DFT results

| compound | symmetry | method | volume per atom [Å^3/atom] | experiment |
|---|---|---|---|---|
| HgO (mercury monoxide) | P4122 | r²SCAN+D4 | 19.1 | HgO (Imm2): volume = 16.13 Å³/atom (diffraction) |
| Be3Sb2 (beryllium antimonide) | P42/nmc | r²SCAN+rVV10 | 18.8 | - |
| Li2CO3 (dilithium carbonate) | C2 | r²SCAN+rVV10 | 9.5 | Li2CO3 (C2/c): volume = 9.74 Å³/atom (diffraction) |
| Ag1 Cl6 Se2 | P-1 | r²SCAN+rVV10 | 27.1 | - |
| Ga1 Na3 P2 | I-42d | r2SCAN | 21.1 | - |
| VI2 (vanadium(II) iodide) | Pbcn | r²SCAN+rVV10 | 30.8 | - |
| F3 Pb1 | Cmme | r²SCAN+rVV10 | 14.2 | - |
| As2 Ca1 Mg1 Pt2 | P63/mmc | PBE | 19.5 | - |